First-principles data

| crystal | symmetry | case | lab value | method | volume [Å³/atom] |
|---|---|---|---|---|---|
| TaCrAlC | P63mc | - | - | MACE-MPA-0 (machine-learned potential) | 13.0 |
| Ge5Si3 | R3m | +0.75% uniaxial strain along [0001] | - | DFT-LDA | 21.7 |
| brucite-type CdH2O2 | - | +1.5% uniaxial strain along [11-20] | unstrained CdH2O2 (Cm): volume 9.85 Å³/atom (diffraction) | DFT-LDA | 9.3 |
| Si3CGe2 | P3m1 | - | - | r2SCAN+SOC | 17.5 |
| NaAlNb2O6 | P4/mmm | - | - | GGA-PBE | 12.8 |
| TiNb2N3 | P-3m1 | - | - | optB88-vdW | 10.4 |
| Mo2Ru3 | P-3m1 | at 5 GPa | - | r²SCAN | 14.3 |
| GeSc4Te7 | P-3m1 | - | - | rev-vdW-DF2 | 29.2 |
| Na2PbO2 | P212121 | - | - | GGA-PBEsol | 16.7 |
| Sn2GeSe3 | P-3m1 | - | - | PET-MAD-S 1.6 (machine-learned potential) | 25.7 |
| ZrSiO4 | Cmmm | - | ZrSiO4 (I41/amd): volume 10.95 Å³/atom (diffraction) | PET-OMat-S+D3(BJ) (machine-learned potential) | 10.4 |
| InAlO3 | C2/m | - | - | MACE-MPA-0+D3(BJ) (machine-learned potential) | 11.0 |